DFT results

CrHf2Mn (Fm-3m), -3% uniaxial strain along [111]; MACE-MPA-0 (machine-learned potential); volume: 16 Å³/atom
Sc8ZrN6 (R-3); DFT-PBEsol; volume: 14 Å³/atom
CoCr2 (Fd-3m); PET-OMat-S (machine-learned potential); volume: 12 Å³/atom
tetragonal CsO2; DFT-r2SCAN; volume: 23 Å³/atom; vs experiment: volume = 24.55 Å³/atom (diffraction)